DFT results

According to SevenNet-0 (machine-learned potential), Al2PAs (space group P3m1) has a volume of 22.1 Å³ per atom.

At the MACE-MPA-0 (machine-learned potential) level, Nb2LaCsO7 (space group No. 123) (+0.75% uniaxial strain parallel to [001]) shows a volume of 16.3 Å³ per atom. Experiment gives unstrained Nb2LaCsO7 (P4/mmm) a volume of 15.49 Å³/atom (296 K, diffraction).